We ran SevenNet-0 (machine-learned potential) on rhombohedral GeTiO3 (space group #148) and found that its volume is 15 Å³ per atom.
We ran PET-MAD-S 1.6 (machine-learned potential) on orthorhombic TiPtSi2 (space group #31) and found that its volume is 15 Å³ per atom.
When tetragonal MgCdGe2P4 (space group #82) is calculated with PET-MAD-S 1.6 (machine-learned potential), the volume is 22 Å³ per atom.
We ran SevenNet-l3i5 (machine-learned potential) on MnP-type PtSi and found that its volume is 15 Å³ per atom. Experimentally, it has a volume of 14.79 Å³/atom (diffraction).